DFT results

| formula | space group | method | volume [Å³/atom] | experiment |
|---|---|---|---|---|
| C12H17N3O2S | Pc | r2SCAN+rVV10 | 9 | - |
| InSmRb$_2$I$_6$ | R3 | r2SCAN+rVV10 | 47 | - |
| C6O10N10F2 | P21/c | r2SCAN+rVV10 | 12 | volume 12.67 Å³/atom (150 K, diffraction) |
| IrRhLaP$_2$ | P4/nmm | DFT (r2SCAN) | 17 | - |
| MnCo$_2$O$_6$ | Cmce | r2SCAN+U+rVV10 | 10 | - |
| Zr$_2$AgTeO$_8$ | C2/m | DFT (r2SCAN) | 13 | - |
| TbAsS | Pnma | DFT (r2SCAN) | 21 | - |
| UYK$_2$Se$_4$ | P2/m | r2SCAN+rVV10 | 29 | - |